Computed values

revPBE predicts that trigonal SnZnO<sub>2</sub> (tin zinc oxide) (space group P3m1, No. 156) (remark: doubtful: the cell is unstable against strain in DFT) has a second-order elastic constant C<sub>11</sub> of 103.5 GPa, a second-order elastic constant C<sub>12</sub> of 50.02 GPa, a second-order elastic constant C<sub>13</sub> of 23.22 GPa, a second-order elastic constant C<sub>33</sub> of 56.01 GPa and a second-order elastic constant C<sub>44</sub> of -18.04 GPa.
PET-OMat-S (machine-learned potential) gives monoclinic Ga<sub>5</sub>AlN<sub>5</sub>P (space group Cm, No. 8) (under uniaxial strain of -0.5% in the [010] direction) a volume of 12.9 Å^3/atom.
DFT (PBE) gives monoclinic Hf<sub>3</sub>NiSi<sub>4</sub> (hafnium nickel silicide) (space group Pm, No. 6) (using the Ti<sub>3</sub>NiSi<sub>4</sub> cell parameters) a DOS within ~0.2 eV of E<sub>F</sub> of 0.396 states/eV per atom.
mBJ predicts that trigonal Cd<sub>3</sub>ZnS<sub>2</sub>Se<sub>2</sub> (space group P3m1, No. 156) has an orientationally averaged effective hole mass (harmonic average) of 0.551 m₀.
DFT (r2SCAN) predicts that trigonal SnSi<sub>5</sub> (tin silicide) (space group P3m1, No. 156) (remark: doubtful: the gap is so narrow that the bands may be inverted) has an electron effective mass of 0.29 m₀.
SCAN predicts that CaCl2 (space group Fm-3m) (+3.38% shear strain between [110] and [001]) has an energy relative to the unstrained structure of -0.025 meV atom⁻¹ and a shear stress of 0.221 GPa.
r2SCAN+rVV10 predicts that tetragonal intermetallic MoNbCo<sub>6</sub> (space group P4/mmm, No. 123) (remark: doubtful: it includes the strain energy of another functional's geometry) has an E<sub>form</sub> of 0.07 eV per atom.
GLLB-SC gives rhombohedral GaScAl<sub>2</sub>O<sub>6</sub> (gallium scandium aluminum oxide) (space group R3, No. 146) (-2.25% (0001) biaxial strain, out-of-plane dimension fixed) an electron effective mass of 0.51 m₀.
PET-OMAD-S (machine-learned potential) gives rhombohedral WMoB<sub>4</sub> (tungsten molybdenum boride) (space group R-3m, No. 166) (+1.5% (10-10) biaxial strain, out-of-plane dimension fixed) an energy relative to the unstrained structure of 9.233 meV atom⁻¹ and an average in-plane stress (tensile positive) of 10.61 GPa.
WC gives L10 NiFe (space group P4/mmm) (+1.5% uniaxial strain along [001]) a DOS within ~0.2 eV of E<sub>F</sub> of 0.658 states/eV per atom, a Fermi velocity averaged over the Fermi surface of 4.554 10⁵ m/s, a spin polarisation in the vicinity of the Fermi level of -37.21 % and a maximum local spin moment of 2.605 μB. Experiment gives unstrained Fe0.5Ni0.5 (alloy, Fm-3m) an ordered moment of 2.6 μB (for Fe, neutron diffraction and magnetometry).
hybrid DFT (HSE06) predicts that trigonal NaLiV<sub>2</sub>O<sub>4</sub> (sodium lithium vanadium oxide) (space group P-3m1, No. 164) has a calculated smallest direct gap of 1.822 eV.
DFT (r2SCAN) gives cubic Mg<sub>3</sub>ZnO<sub>4</sub> (magnesium zinc oxide) (space group Pm-3m, No. 221) a lowest zone-center optical phonon frequency (negative if imaginary) of 190.5 cm-1 and a one-third of the trace of the high-frequency dielectric tensor of 3.434.
LAK predicts that tetragonal TaSbO<sub>5</sub> (space group I4mm, No. 107) has an electron effective mass of 0.88 m₀.
LDA+SOC predicts that B2 NiAl (space group Pm-3m) has a DOS within ~0.2 eV of E<sub>F</sub> of 0.409 states/eV per atom and a Fermi velocity averaged over the Fermi surface of 7.136 10⁵ m/s.
optB86b-vdW gives tetragonal PbHg<sub>3</sub>SeTe<sub>3</sub> (space group P4/mmm, No. 123) (P = 3 GPa) a calculated band-gap energy of 0.00 eV.
DFT-LDA predicts that hexagonal intermetallic NiPt (space group P-6m2, No. 187) (under uniaxial strain of +2.4% in the [0001] direction) has a net magnetization of 0.51 μ_B/atom. When unstrained Ni0.5Pt0.5 (alloy, Fm-3m) is measured, the saturation moment per atom is 0.22 μB (average moment per atom).
DFT (r2SCAN) gives trigonal In<sub>2</sub>GaAs<sub>3</sub> (indium gallium arsenide) (space group P3m1, No. 156) a volume of 26.6 Å^3/atom.
r2SCAN+SOC gives trigonal Nb<sub>3</sub>MoS<sub>7</sub>Se (space group P3m1, No. 156) (remark: doubtful) a DOS within ~0.4 eV of E<sub>F</sub> of 0.502 states/eV per atom.
rev-vdW-DF2 predicts that cubic zirconium disulfide (ZrS<sub>2</sub>) (space group Fm-3m, No. 225) (remark: without LO-TO splitting) has a highest Γ-point phonon frequency of 265 cm-1. Experiment gives ZrS2 (P-3m1) a highest zone-centre phonon of 335 cm⁻¹ (Raman at room temperature).
PBE+D3(BJ) gives hexagonal gallium telluride (GaTe) (space group P6<sub>3</sub>mc, No. 186) an E<sub>form</sub> of -0.31 eV per atom. As measured, GaTe (C2/m) has a formation enthalpy of -78 kJ/mol (298 K, calorimetry).
PET-OMat-S (machine-learned potential) gives trigonal Si<sub>2</sub>CGe (space group P3m1, No. 156) (under uniaxial strain of -1.2% in the [0001] direction) a volume of 15.3 Å^3/atom.
SevenNet-l3i5 (machine-learned potential) gives orthorhombic FeCoNi<sub>2</sub>B<sub>2</sub> (iron cobalt nickel boride) (space group Fmm2, No. 42) (+2.4% axial strain along [010] at fixed cross-section) an energy relative to the unstrained structure of 6.243 meV atom⁻¹ and a uniaxial stress σ (positive in tension) of 9.097 GPa.
rev-vdW-DF2 gives monoclinic Pb<sub>2</sub>SnO<sub>3</sub> (lead tin oxide) (space group P2<sub>1</sub>/m, No. 11) (under uniaxial strain of -2.4% in the [100] direction) a volume of 19.3 Å^3/atom.
DFT (PBE) gives cubic zinc rhodium oxide (ZnRh<sub>2</sub>O<sub>4</sub>) (space group Fd-3m, No. 227) an orientationally averaged effective hole mass (harmonic average) of 2.362 m₀.